DFT results

Task: estimate the DFT (r2SCAN) result for orthorhombic Ba2CuPd3Zn4 (C222, no. 21).
Answer: cell length a 6.601 Å, length of lattice vector b 10.13 Å, c lattice constant 6.240 Å, crystallographic density Dx 7.313 g/cm3, average distance from each atom to its closest neighbor 2.705 Å and distance from palladium to the closest atom in its first coordination shell 2.543 Å

Task: estimate the PET-OMAD-S+D3(BJ) (machine-learned potential) result for monoclinic As5S3SbSe6 (Cm, no. 8) (-3% uniaxial strain along [100]).
Answer: total energy per atom referenced to zero strain 3.834 meV/atom and uniaxial stress (tension positive) -1.898 GPa

Task: estimate the r²SCAN+D3(BJ) result for monoclinic C12H16CdN2O8 (C2/m, no. 12) (at 1.5 GPa).
Answer: maximum distance from C to its first-shell neighbors 1.492 Å and volume change -6.734 %

Q: What does MACE-MPA-0 (machine-learned potential) give for CaZnSe2 (I-42d) (remark: doubtful: it relaxed to a cell whose proportions differ from the given one's by over 8%)?
A: The frequency of the lowest Γ-point optical mode (negative values denote imaginary frequencies) is 69.16 cm-1.

Task: estimate the rVV10 result for triclinic S4Se2Sn2W (P1, no. 1) (Cm order).
Answer: D(E) averaged from about 0.4 eV below to about 0.4 eV above EF 0.343 states/eV per atom and energy relative to the ordered C2/m structure -24.47 meV/atom

Q: What does DFT (r2SCAN) give for 1T-palladium ditelluride (+2.25% shear strain between [0001] and [1-100])?
A: The D(E) averaged from about 0.2 eV below to about 0.2 eV above EF is 0.464 states/eV per atom, the ⟨vF⟩ is 6.274 10⁵ m/s, the total energy per atom referenced to zero strain is 0.532 meV/atom and the shear stress σs is 0.229 GPa.

Task: estimate the PBEsol+DMFT result for tetragonal La2O2P2PdZn (P-4m2, no. 115).
Answer: maximum long-time d-shell magnetic moment in the paramagnetic phase 0.057 Bohr magnetons, largest unscreened (instantaneous) d-shell local moment 0.792 Bohr magnetons and quasiparticle mass enhancement 1.024

Q: What does DFT (r2SCAN) give for cubic AuCNi3 (Pm-3m, no. 221)?
A: The elastic modulus C44 is 57.54 GPa, the largest local spin magnetic moment μ_spin is 0.289 Bohr magnetons, the Hill-averaged Poisson ratio is 0.354, the vL (polycrystal) is 5.255 km/s, the vt (polycrystal) is 2.495 km/s and the θD from elastic constants is 374.7 K.

Q: What does BEEF-vdW give for NaLiTiTeO6 (R3)?
A: The reciprocal of the direction-averaged inverse hole effective mass is 4.074 m0 and the median of the energy distribution of optical transitions is 6.905 eV.

Task: estimate the DFT (r2SCAN) result for monoclinic Mo5Nb2 (C2/m, no. 12) (+3% biaxial strain in the (001) plane, other dimensions held).
Answer: average distance from each atom to its closest neighbor 2.781 Å, distance from molybdenum to the closest atom in its first coordination shell 2.773 Å and maximum distance from Mo to its first-shell neighbors 2.864 Å

Task: estimate the DFT (r2SCAN) result for rhombohedral B2GeMgO6 (R-3, no. 148) (+1.5% shear strain between [1-100] and [0001]).
Answer: reciprocal of the direction-averaged inverse hole effective mass 1.512 m0, total energy per atom referenced to zero strain 0.458 meV/atom and shear stress σs 1.176 GPa

Q: What does DFT-LDA give for AgCd2AlTe4 (I-42m) (remark: doubtful: it includes the strain energy of another functional's geometry)?
A: The formation energy per atom is -0.32 eV/atom.

Task: estimate the rev-vdW-DF2 result for cubic NS2 (Im-3, no. 204).
Answer: incompressibility 15 GPa

Task: estimate the DFT (PBEsol) result for Ce2NOCl (P3m1) (P3m1 order with 50% unlike pairs).
Answer: net spin moment 0.40 μB per atom

Task: estimate the DFT (PBEsol) result for tetragonal Al4Co5Fe (P4/mmm, no. 123) (at 5 GPa).
Answer: net spin moment 0.50 μB per atom

Q: What does hybrid DFT (HSE06) give for orthorhombic CdMgO4Zn2 (Cmmm, no. 65)?
A: The calculated smallest valence-to-conduction band gap at the same k-point is 2.528 eV.

Q: What does DFT (r2SCAN) give for NbAuGa (P-6m2)?
A: The incompressibility is 173 GPa.

Q: What does hybrid DFT (HSE06) give for RaBi2O6 (P-31m)?
A: The calculated smallest valence-to-conduction band gap at the same k-point is 2.766 eV and the reciprocal of the direction-averaged inverse hole effective mass is 1.668 m0.

Q: What does DFT (r2SCAN) give for tetragonal Ge3Se2SnTe2 (P4mm, no. 99) (-0.8% uniaxial strain along [110])?
A: The calculated smallest valence-to-conduction band gap at the same k-point is 0.472 eV.

Task: estimate the vdW-DF-cx result for hexagonal CaGa4Mg (P6/mmm, no. 191).
Answer: D(E) averaged from about 0.2 eV below to about 0.2 eV above EF 0.396 states/eV per atom

Task: estimate the PBEsol+DMFT result for orthorhombic Co6Ni5Pt (Immm, no. 71).
Answer: maximum long-time d-shell magnetic moment in the paramagnetic phase 1.196 Bohr magnetons, largest unscreened (instantaneous) d-shell local moment 1.739 Bohr magnetons and quasiparticle mass enhancement 2.797

Q: What does TM give for orthorhombic Ga3InPSb3 (Pmm2, no. 25)?
A: The calculated electronic band gap is 0.00 eV.

Q: What does HSEsol+SOC give for hexagonal ordered Ta0.5Nb0.5Pd3 (P-6m2, no. 187) (+1% biaxial strain in the (11-20) plane)?
A: The D(E) averaged from about 0.2 eV below to about 0.2 eV above EF is 0.384 states/eV per atom.

Task: estimate the optB88-vdW result for rhombohedral Cl3Si (R-3, no. 148).
Answer: mean atomic volume 27.4 Å^3/atom

Task: estimate the MACE-MPA-0 (machine-learned potential) result for tetragonal sodium lanthanum titanate (P4/mmm, no. 123) (-1.6% uniaxial strain along [110]).
Answer: mean atomic volume 11.9 Å^3/atom

Q: What does SevenNet-l3i5 (machine-learned potential) give for orthorhombic ordered PbS0.5Te0.5 (Pmc21, no. 26)?
A: The mean atomic volume is 34.0 Å^3/atom.

Q: What does PBEsol+SOC give for Zr2Ta3NbN2 (P4mm) (-0.8% biaxial strain in the (001) plane)?
A: The D(E) averaged from about 0.2 eV below to about 0.2 eV above EF is 0.644 states/eV per atom.

Measurements on unstrained MoSi2 (I4/mmm) find a volume of 13.42 Å³/atom (diffraction).
Task: estimate the DFT (r2SCAN) result for β-molybdenum disilicide (-1% uniaxial strain along [11-20]).
Answer: mean atomic volume 13.2 Å^3/atom

Q: What does OFR2 give for tetragonal Au3Ca2Ga4Ni (P-4m2, no. 115) (remark: doubtful: it includes the strain energy of another functional's geometry)?
A: The formation energy per atom is -0.54 eV/atom.

Task: estimate the PET-OMat-S (machine-learned potential) result for monoclinic AsP3Si2Zn2 (C2, no. 5).
Answer: mean atomic volume 20.0 Å^3/atom

Q: What does v2-sregTM give for Ba2Mg4GaSn3 (P-4m2) (+1% uniaxial strain along [001])?
A: The D(E) averaged from about 0.2 eV below to about 0.2 eV above EF is 0.375 states/eV per atom.

Task: estimate the LAK result for hexagonal AuCaSb (P63mc, no. 186).
Answer: calculated electronic band gap 0.00 eV